crystal, space group, case, theory, result, expt.
BiTeF, P6₃mc, +2% isotropic strain within the (0001) plane, r²SCAN, mean electronic dielectric constant ε∞ 8.266; static refractive index n(0) averaged over directions 2.875, -
Y₂Zn₆Sn, P3̄m1, -, r2SCAN+SOC, density of states within about 0.2 eV of the Fermi energy 0.581 states/eV per atom, -
La₂O₂Se (lanthanum oxyselenide), I4/mmm, -0.5% isotropic strain within the (001) plane, r²SCAN, atomic volume 20.5 Å3/atom, unstrained La2O2Se (P-3m1): volume = 20.44 Å³/atom (diffraction)
Nb6InBi, Pm-3, -, r²SCAN, atomic volume 19.0 Å3/atom, -
B₅N₃PAs, Imm2, +1.5% isotropic strain within the (100) plane, HSE06, theoretical bandgap 1.27 eV, -
Ba₂PdH₄, I4/mmm, in the Ca₂PdH₄ lattice, HSE06, theoretical bandgap 1.57 eV, -
VPt3, Pm-3m, -3% uniaxial strain along [001], GGA-PBEsol, atomic volume 14.4 Å3/atom, unstrained VPt3 (Pm-3m): volume = 14.49 Å³/atom (diffraction)
Rh₃P₃I₅Cl, P31m, -, r2SCAN+D3(BJ), unit-cell edge length a 6.389 Å; unit-cell edge length c 8.432 Å; density ρ 5.970 g cm⁻³; mean nearest-neighbor separation 2.450 Å, -
Ca₂Rh₃Ni, R3̄m, +1% [11̄00] uniaxial strain, PET-OMat-S (machine-learned potential), lowest optical-branch frequency at the BZ center (negative for an imaginary mode) 101.2 cm-1, -
SrPb₃S₄, R3̄m, +0.5% [11̄00] uniaxial strain, PET-OMAD-S (machine-learned potential), atomic volume 26.1 Å3/atom, -
Ga₈AsN₇, P3m1, -, LDA, theoretical bandgap 0.58 eV, -
AuAg₄, I4/m, at 10 GPa, EAM (force field), atomic volume 15.7 Å3/atom, -